r²SCAN run on AuCu [R-3m] finished: density of states within about 0.2 eV of the Fermi energy = 0.290 states/eV per atom, ⟨vF⟩ = 11.69 10⁵ m/s, relative energy vs. the I41/amd polymorph = 62.27 meV/atom
MACE-MPA-0 (machine-learned potential) run on Mg3RuSc2 [P4/mmm] finished: C44 = 39.11 GPa, Poisson's ratio from the Hill-averaged bulk and shear moduli = 0.257, aggregate compressional wave velocity VP = 5.161 km/s, polycrystalline transverse sound velocity = 2.951 km/s, Debye temperature derived from elastic moduli = 352.1 K
r²SCAN run on LuN3Zr2 [P-3m1] finished: bulk modulus K = 237 GPa
GGA-PBEsol run on Al3As2BP2 [Pmm2] finished: hole effective mass mh* harmonically averaged over directions = 0.291 m₀, modulus of rigidity (Hill average) = 49.64 GPa, VRH-averaged elastic modulus E = 125.8 GPa, Poisson's ratio from the Hill-averaged bulk and shear moduli = 0.267, Vickers hardness (empirical model) = 7.496 GPa
GGA-PBEsol run on Cu3In2Te2 [R-3m] finished: C33 = 87.36 GPa, C44 = 30.38 GPa, Poisson's ratio from the Hill-averaged bulk and shear moduli = 0.266, aggregate compressional wave velocity VP = 2.965 km/s, polycrystalline transverse sound velocity = 1.675 km/s, Debye temperature derived from elastic moduli = 201.4 K
r²SCAN run on F6HgRbSc [P312], uniaxial [11-20] strain of +2.4%, laterally clamped finished: ⟨dNN⟩ = 2.156 Å, minimum distance from Rb to its nearest neighbors = 2.861 Å, maximum first-shell Rb–neighbour separation r_max = 2.894 Å
r²SCAN run on Al4CoPt2 [R-3m], (0001) biaxial strain, ε = -1.2% finished: atomic volume = 14.3 Å³ per atom
HSE run on L10 FePt [P4/mmm], on the lattice of RuPt finished: density of states within about 0.2 eV of the Fermi energy = 0.420 states/eV per atom, spin polarization P close to the Fermi level = -44.48 %, maximum local spin moment = 3.503 μ_B [measured: FePt (P4/mmm): ordered moment = 2.8 μB (for Fe, by neutron diffraction, on a bulk sample)]
r²SCAN run on AgCa2CuS4 [C2/m] (remark: without LO-TO splitting) finished: top zone-centre optical mode = 314 1/cm
HSE run on AgSe2Tl [R-3m] finished: min. optical phonon freq. at Γ (imag. as negative) = -66.04 1/cm
SevenNet-l3i5 (machine-learned potential) run on N2OTi2 [I4/mmm] finished: min. optical phonon freq. at Γ (imag. as negative) = 173.3 1/cm
HSE run on SiTiZn2 [P4/mmm] finished: C13 = 66.92 GPa, C33 = 219.3 GPa, C44 = 84.68 GPa, Poisson's ratio from the Hill-averaged bulk and shear moduli = 0.232, aggregate compressional wave velocity VP = 6.188 km/s, polycrystalline transverse sound velocity = 3.656 km/s